DFT results

HSE06 hybrid DFT gives Cu2HgSnSe2Te2 (Fmm2) (remark: doubtful) a calculated smallest direct gap of 0.241 eV.
HSE06 hybrid DFT gives triclinic CuPbAsO4 (P-1, triclinic) a calculated smallest direct gap of 3.423 eV.
HSE06 hybrid DFT predicts that CaSiN2 (I-42d) (at 15 GPa) has a calculated smallest direct gap of 5.649 eV. Experiment gives CaSiN2 (Pbca) at ambient pressure an optical gap of 4.5 eV (at an unstated temperature, by diffuse reflectance).
HSE06 hybrid DFT gives cubic PbZn3Te4 (P-43m, cubic) a calculated smallest direct gap of 1.850 eV.